Calculated properties

MACE-MPA-0 (machine-learned potential) predicts that tetragonal Ti-Mn-Fe-Co compound Ti10Mn8FeCo (I4/mmm) (remark: without LO-TO splitting) has a top optical phonon of 305 cm⁻¹.
SevenNet-0 (machine-learned potential) predicts that Ca2MgNi4Ga3 (P-4m2) (remark: without LO-TO splitting) has a top optical phonon of 293 cm⁻¹.
SevenNet-l3i5 (machine-learned potential) gives rhombohedral AgMnS2 (silver manganese sulfide) (R3m) (remark: without LO-TO splitting) a top optical phonon of 287 cm⁻¹.
PET-OMat-S (machine-learned potential) predicts that Au5InS4 (P-1) (remark: without LO-TO splitting) has a top optical phonon of 343 cm⁻¹.
PET-OMat-S (machine-learned potential) gives rhombohedral Cd2Zn5S7 (cadmium zinc sulfide) (R3m) (remark: without LO-TO splitting) a top optical phonon of 328 cm⁻¹.
DFT (PBEsol) gives Ba2ULi2S5 (C2/m) (remark: without LO-TO splitting) a top optical phonon of 452 cm⁻¹.
DFT (PBEsol) gives tetragonal Sn-Zn-Bi compound Sn2ZnBi2 (I4/mmm) (remark: without LO-TO splitting) a top optical phonon of 184 cm⁻¹.
WC predicts that tetragonal Ni-Cu-Ga compound Ni2CuGa (P4/mmm) (remark: without LO-TO splitting) has a top optical phonon of 304 cm⁻¹.
MACE-MPA-0 (machine-learned potential) predicts that tetragonal AgInSnTe4 (silver indium tin telluride) (I-4) (remark: without LO-TO splitting) has a top optical phonon of 172 cm⁻¹.
MACE-MPA-0 (machine-learned potential) predicts that cubic Ta-Ru-Fe-Tl compound TaRuFeTl (F-43m) (remark: without LO-TO splitting) has a top optical phonon of 187 cm⁻¹.
MACE-MPA-0 (machine-learned potential) predicts that cubic Ti-Ni-Au compound TiNi4Au (F-43m) (remark: without LO-TO splitting) has a top optical phonon of 338 cm⁻¹.
EAM (force field) predicts that orthorhombic Ni-Al compound Ni5Al (Pmmn) (remark: without LO-TO splitting) has a top optical phonon of 344 cm⁻¹.
PET-OMAD-S (machine-learned potential) gives SrCaSe4 (P4/nbm) (remark: without LO-TO splitting) a top optical phonon of 255 cm⁻¹.
DFT (PBEsol) gives tetragonal W-Ru-Co compound W2RuCo (P4/mmm) (remark: without LO-TO splitting) a top optical phonon of 238 cm⁻¹.
PET-MAD-S 1.6 (machine-learned potential) gives Ag2PdO2 (Immm) (+2% biaxial strain in the (010) plane) (remark: without LO-TO splitting) a top optical phonon of 493 cm⁻¹.
r2SCAN meta-GGA gives cubic Pd-Cu-Sn compound Pd2CuSn (Fm-3m) (remark: without LO-TO splitting) a top optical phonon of 178 cm⁻¹.
PET-OMat-S (machine-learned potential) gives Sc3CoAg2 (P4/mmm) (remark: without LO-TO splitting) a top optical phonon of 255 cm⁻¹.
rVV10 predicts that tetragonal CHN (I4mm) (at a pressure of 1 GPa) (remark: without LO-TO splitting) has a top optical phonon of 3101 cm⁻¹.
MEAM (force field) gives L10 NiFe (P4/mmm) ([110] axis strained by +2.25%, remaining dimensions unchanged) (remark: without LO-TO splitting) a top optical phonon of 252 cm⁻¹.
DFT (PBEsol) predicts that BaAgAlF6 (P312) (remark: without LO-TO splitting) has a top optical phonon of 552 cm⁻¹.
PET-OMAD-S (machine-learned potential) gives hexagonal Sc6GaSi (scandium gallium silicide) (P-6m2) (remark: without LO-TO splitting) a top optical phonon of 276 cm⁻¹.
rVV10 gives triclinic C14H14N4O6 (P-1) (remark: without LO-TO splitting) a top optical phonon of 3320 cm⁻¹.
SevenNet-0 (machine-learned potential) gives rhombohedral Ni4B (nickel boride) (R-3m) (remark: without LO-TO splitting) a top optical phonon of 740 cm⁻¹.
r2SCAN meta-GGA gives tetragonal Mn-V-Co-Pd compound MnV4Co2Pd (I4/mmm) (remark: doubtful; without LO-TO splitting) a top optical phonon of 307 cm⁻¹.
DFT (PBEsol) gives Pb2CdSnS4 (R-3m) (remark: without LO-TO splitting) a top optical phonon of 241 cm⁻¹.
PET-OMat-S (machine-learned potential) gives tetragonal AgHg2AlS4 (silver mercury aluminum sulfide) (I-42m) (remark: without LO-TO splitting) a top optical phonon of 401 cm⁻¹.
PET-OMat-S (machine-learned potential) predicts that monoclinic CoPd2IrGe8 (cobalt palladium iridium germanide) (C2) (remark: without LO-TO splitting) has a top optical phonon of 232 cm⁻¹.
r2SCAN meta-GGA gives ε-FeSi (at a pressure of 4 GPa) (remark: without LO-TO splitting) a top optical phonon of 501 cm⁻¹. In experiments on FeSi (cubic B20, P213) at ambient pressure, the highest zone-centre phonon is 454 cm⁻¹ (single crystal, 4 K, far-infrared reflectivity).
SevenNet-0 (machine-learned potential) predicts that Co3Ag4Cu5 (P3m1) (remark: without LO-TO splitting) has a top optical phonon of 249 cm⁻¹.
MACE-MPA-0 (machine-learned potential) gives tetragonal Ca2Au3As4 (calcium gold arsenide) (P4mm) (remark: without LO-TO splitting) a top optical phonon of 211 cm⁻¹.
rVV10 gives C9H5N (P-1) (at 0.5 GPa) (remark: doubtful: the cell isn't fully relaxed; without LO-TO splitting) a top optical phonon of 3135 cm⁻¹.
MACE-MPA-0 (machine-learned potential) predicts that tetragonal SrPdAuAsSb (P4/nmm) (remark: without LO-TO splitting) has a top optical phonon of 161 cm⁻¹.